1. δ-tungsten mononitride(11-20) surface, 4.3 Å thick film: revPBE electron work function 4.01 eV [experiment: WN (phase not stated): work function = 5 eV (capacitor top electrode material)]
2. YBiSSe2 in R3m: PBE+D3(BJ) cell volume per atom 26.8 A^3/atom
3. B2AsSb(11-20) surface in R3m, 7.1 Å thick film: RPBE ionization energy 4.72 eV
4. CuInSSe in R3m: PET-OMAD-S (machine-learned potential) ΔEf -0.40 eV/atom
5. Co3NiSi8 in Fmmm, Ru substituting for Co (site 2 of 2), 1 in 6: DFT (PBE) unit-cell edge length a 7.621 Å, unit-cell edge length b 7.626 Å, lattice constant c 10.90 Å, mean dopant-site bond length (CN = 8) 2.423 Å, per-atom volume change ΔV/V0 2.372 %
6. Sn3CGe2 in P3m1: PET-MAD-S 1.6 (machine-learned potential) ΔEf 0.48 eV/atom
7. GeSi3 in P-4m2, Co substituting for Si (next to 4 Si), 1 in 24: DFT (PBEsol) (remark: doubtful: the moment doesn't fit the electron count, so bands are partly filled on this k-mesh) total magnetic moment per cell 0.704 Bohr magnetons, largest local spin magnetic moment μ_spin 0.293 Bohr magnetons
8. W2SSe3 in P-6m2, I_{Se} (site 3 of 3), 1 of 18 replaced: r²SCAN+D3(BJ) unit-cell edge length a 3.271 Å, lattice constant c 26.03 Å, mean dopant-site bond length (CN = 3) 2.802 Å, per-atom volume change ΔV/V0 1.229 %
9. 1T-titanium ditelluride in P-3m1, two-dimensional structure, 1L nanosheet: vdW-DF-C09 electron work function 4.91 eV [experiment: TiTe2 (1T-CdI2 type, P-3m1): work function = 5.5 eV ((001) face, very-low-energy electron diffraction)]
10. TiVC2(110) surface in P4/mmm, 10.5 Å thick film: DFT (r2SCAN) electron work function 4.06 eV
11. ScAgSn in P31m, V_{Sn}⁰ (next to 6 Ag and 3 Sc), supercell size: 27 atoms, reference: pure elements: SevenNet-0 (machine-learned potential) formation energy 1.15 eV
12. Cd3SeTe2 in Imm2: DFT (PBE) calculated smallest valence-to-conduction band gap at the same k-point 0.471 eV
13. Ga2TeSe in R3m, two-dimensional structure, 4 monolayers: rSCAN (remark: doubtful) EA 3.75 eV
14. In2NAs(11-20) surface in P3m1, 5.8 Å thick film: DFT (PBEsol) ionization energy 4.99 eV
15. WMo3SeTe7 in P3m1, W_{Mo}⁰ (site 3 of 3), 36-atom simulation cell: r²SCAN+rVV10 average nearest-neighbor outward relaxation at the defect site -0.004 Å, maximum change in position of a host atom 0.010 Å
16. PdNiGe2 in Pmn21: DFT (PBEsol) ΔEf -0.40 eV/atom